{"formula": "Mg5ZnO6", "sg": "C2/m", "case": "-2.4% biaxial strain in the (001) plane", "xc": "PBE+D3", "remark": "doubtful", "hole conductivity effective mass (directional harmonic mean) [m0]": 1.614}
{"formula": "CoNi2Cu3Sn2", "sg": "Pm", "case": "-1.5% uniaxial strain along [100]", "xc": "PW91", "DOS within ~0.2 eV of E_F [states/eV per atom]": 0.600}
{"formula": "Al8 Mn4 Zr1", "sg": "I4/mmm", "xc": "LDA", "DOS within ~0.4 eV of E_F [states/eV per atom]": 0.643}
{"formula": "NiPtS2", "sg": "P-3m1", "xc": "PBE+rVV10L", "DOS within ~0.2 eV of E_F [states/eV per atom]": 0.560, "average Fermi velocity [10⁵ m/s]": 3.400}
{"formula": "N4 Ta3 W3", "sg": "P4mm", "xc": "vdW-DF", "DOS within ~0.2 eV of E_F [states/eV per atom]": 0.275}
{"formula": "iron selenide (FeSe)", "sg": "P6₃mc", "xc": "LDA", "remark": "doubtful: it includes the strain energy of another functional's geometry", "ΔE (vs. P4/nmm phase) [meV atom⁻¹]": 339.4}
{"formula": "bismuth monotelluride (BiTe)", "sg": "Fm3̄m", "xc": "AM05", "remark": "without LO-TO splitting", "highest phonon wavenumber at q = 0 (without LO–TO splitting) [1/cm]": 100, "experiment": "BiTe (P-3m1): highest zone-centre phonon 128 cm⁻¹ (film, Raman at room temperature)"}
{"formula": "Al1 O3 Sc1", "sg": "Pm3̄m", "xc": "PBE", "calculated density [g/cm3]": 4.112, "nearest-neighbor distance averaged over all atoms [Å]": 1.974, "unit-cell edge length a [Å]": 3.645, "average Sc-site bond length (12 nearest neighbors) [Å]": 2.578, "experiment": "Al1 O3 Sc1 (perovskite, Pnma): density 4.28 g/cm³"}